According to DFT-LDA, CO2 (Pbcn) (at 8 GPa) has an atomic volume of 9.4 Å3/atom. When CO2 (Pa-3) at ambient pressure is measured, the volume is 14.82 Å³/atom (150 K, diffraction).
At the r2SCAN meta-GGA level, CdTiO3 (Pnma) shows a strong-absorption onset (α = 10 μm⁻¹) of 3.018 eV, a spectral reflectance at 589 nm of 21.55 %, a real part of the complex refractive index at 589 nm of 2.733, an absorption index k at 589 nm of 0.000 and a real part of the complex refractive index at 193 nm of 1.829.
According to PET-OMat-S (machine-learned potential), Ba2Mg4Ni2ZnCd (P4mm) has a VRH shear modulus G of 14.64 GPa, an isotropic Young's modulus in the Voigt–Reuss–Hill (VRH) scheme of 38.79 GPa, a C11 of 50.08 GPa, a C12 of 28.01 GPa, a C13 of 30.30 GPa and a C33 of 55.23 GPa.
According to r2SCAN meta-GGA, PbCdSTe (R3m) (+3% biaxial strain in the (0001) plane, other dimensions held) has an elastic strain energy of 17.47 meV per atom and an average in-plane stress (σxx + σyy)/2 (tensile > 0) of 3.362 GPa.
At the PET-MAD-S 1.6 (machine-learned potential) level, Sc3GaAlSb5 (Imm2) (remark: without LO-TO splitting) shows a highest-frequency Γ mode without LO–TO splitting of 317 1/cm.
According to optB88-vdW, MgZn3Se2Te2 (Cmmm) (remark: doubtful: it includes the strain energy of another functional's geometry) has a formation enthalpy of -0.43 eV atom⁻¹.
According to r2SCAN meta-GGA, Sr2Cu2Al (R-3m) (+1.2% biaxial strain in the (0001) plane) has an atomic volume of 30.0 Å3/atom.
According to HSE06 hybrid DFT, In2SiSTe2 (P3m1) has an electronic DOS in a window of about ±0.2 eV centered on the Fermi energy of 0.156 states/eV per atom.
At the rVV10 level, Nb2MoReSe8 (P3m1) (-3% biaxial strain in the (0001) plane) shows an atomic volume of 21.1 Å3/atom.
At the MACE-MPA-0 (machine-learned potential) level, TlLuTe2 (P63/mmc) (remark: without LO-TO splitting) shows a highest-frequency Γ mode without LO–TO splitting of 147 1/cm.
At the DFT (PBEsol) level, B-Ta2O5 (C2/c) (-4.5% uniaxial strain along [100]) shows an electron effective mass of 1.23 mₑ.
According to r2SCAN meta-GGA, YCdAsO (P4/nmm) (on the lattice of YZnAsO) has an electron effective mass of 0.94 mₑ.